Computed values

formula & symmetry & system & functional & remark & result & lab value \\
\hline
Cu₂CdGeSe₄ & P1, triclinic & - & DFT (PBEsol) & - & ΔE vs. I4̄2m order 12.09 meV/atom & - \\
SnC₂O₄ & C2/c, monoclinic & -0.5% biaxial strain parallel to (001) & r²SCAN+rVV10 & - & elastic strain energy 0.250 meV/atom; average in-plane stress (tensile positive) -0.259 GPa & - \\
PuSi & Pnma, orthorhombic & - & r2SCAN meta-GGA & - & magnetic moment 2.94 μB per atom & saturation moment per atom = 0.165 μB (saturation magnetisation) \\
Mn4N & Pm-3m & +3% biaxial strain in the (110) plane, other dimensions held & MS1 & - & electronic DOS in a window of about ±0.2 eV centered on the Fermi energy 0.848 states/eV per atom; spin polarization near the Fermi level 31.63 %; largest local magnetic moment (spin contribution) 3.069 μB & unstrained Mn4N (ε, Pm-3m): ordered moment = 3.53 μB (for Mn, 300 K, corner site Mn I (0,0,0), neutron diffraction) \\
B5NPAs3 & Imm2 & - & HSE06 hybrid DFT & - & enthalpy of formation -0.05 eV atom⁻¹ & - \\
B₂PAs & I4̄2d, tetragonal & uniaxially strained by +1.6% along [001] & HSE06 hybrid DFT & - & average electron effective mass 0.29 mₑ & - \\
InB₃N₄ & R3m, rhombohedral & - & DFT (PBEsol) & - & electronic DOS in a window of about ±0.2 eV centered on the Fermi energy 0.127 states/eV per atom & - \\
MgAl₂Se₄ & Ama2, orthorhombic & - & DFT (PBEsol) & - & average electron effective mass 0.22 mₑ & - \\
UNi₅Si₃ & P4/mmm, tetragonal & - & DFT (PBEsol) & - & enthalpy of formation -0.52 eV atom⁻¹ & - \\
La₂BiTe & Cmme, orthorhombic & -0.75% biaxial strain parallel to (001) & r²SCAN+SOC & - & electronic DOS in a window of about ±0.4 eV centered on the Fermi energy 0.513 states/eV per atom & - \\
MoRu₂Al₆ & Fmmm, orthorhombic & - & r2SCAN meta-GGA & - & enthalpy of formation -0.52 eV atom⁻¹ & - \\
LaYZn₂Ga₂ & P3̄m1, trigonal & - & HSE06 hybrid DFT & - & electronic DOS in a window of about ±0.2 eV centered on the Fermi energy 0.325 states/eV per atom & - \\
MnCo & Pm3̄m, cubic & [001] axis strained by +4.5%, remaining dimensions unchanged & PBEsol+DMFT & - & largest persistent d-electron local moment in the paramagnet 3.247 μB; maximum short-time (τ = 0) d-shell moment 3.475 μB & - \\
L21 TiCo₂Ga & - & - & AM05 & - & V/N 11.8 Å3/atom & volume = 12.50 Å³/atom (diffraction) \\
Ti4S3SeTe4 & P3m1 & on the lattice of Mo4S3SeTe4 & r²SCAN+rVV10 & - & spin polarization near the Fermi level 18.90 %; largest local magnetic moment (spin contribution) 0.673 μB & - \\
VMoNi₈ & P4/m, tetragonal & [100] axis strained by +1.6%, remaining dimensions unchanged & HSE06 hybrid DFT & - & calculated Eg 0.00 eV & - \\
Zn₂In₂GaGe & P1, triclinic & -1.6% biaxial strain parallel to (001) & HSE06 hybrid DFT & doubtful: this method may have relaxed the cell to another structure than the given one & electronic DOS in a window of about ±0.2 eV centered on the Fermi energy 0.305 states/eV per atom; elastic strain energy 3.491 meV/atom; average in-plane stress (tensile positive) -1.602 GPa & - \\
Ba₂In₂O₅ & C2/m, monoclinic & - & DFT (PBEsol) & - & enthalpy of formation -2.11 eV atom⁻¹ & - \\
KLaAs & Imm2, orthorhombic & under 2 GPa & r2SCAN meta-GGA & - & V/N 29.9 Å3/atom & - \\
CoPtIr₂Ge₂Si₆ & Pm, monoclinic & -3% biaxial strain parallel to (001) & DFT (PBEsol) & - & V/N 14.9 Å3/atom & - \\
Sc₅AsTe₄ & Immm, orthorhombic & - & r2SCAN meta-GGA & - & V/N 24.5 Å3/atom & - \\
Ni6Ga2Cd & C2/m & - & r2SCAN meta-GGA & - & electronic DOS in a window of about ±0.2 eV centered on the Fermi energy 0.874 states/eV per atom & - \\
AgAuCdO₂ & C2/c, monoclinic & - & r2SCAN meta-GGA & - & Cd-site bond length averaged over the 4 nearest neighbours 2.228 Å & - \\
Cu₂TeS & Cmc2₁, orthorhombic & in the unit cell of Ag₂TeS & vdW-DF-cx & - & calculated Eg 0.00 eV & - \\